Crystal & Space group & Case & Theory & Result & observed \\
\hline
TiCoNi2Al2 & Amm2 & at 12 GPa & DFT-PBEsol & DOS within ~0.2 eV of EF 0.620 states/eV per atom & - \\
SnMgO2 & P4mm & at 3 GPa & PBE+D3(BJ) & volumetric mass density 4.716 g/cm^3; mean nearest-neighbor separation 2.045 angstrom; average distance from the Mg site to its 4 nearest neighbors 1.992 angstrom & - \\
hexagonal-diamond Ge & - & +1% axial strain in the [11-20] direction & DFT-PBE & volume per atom 24.0 A^3/atom & unstrained Ge (Fd-3m): volume 22.63 Å³/atom (298 K, diffraction) \\
zinc-blende AlN & - & +2% axial strain in the [001] direction & DFT-PBE & static dielectric constant κ 8.7 & AlN (F-43m): static permittivity 8.07 (film, from the ellipsometric dielectric function) \\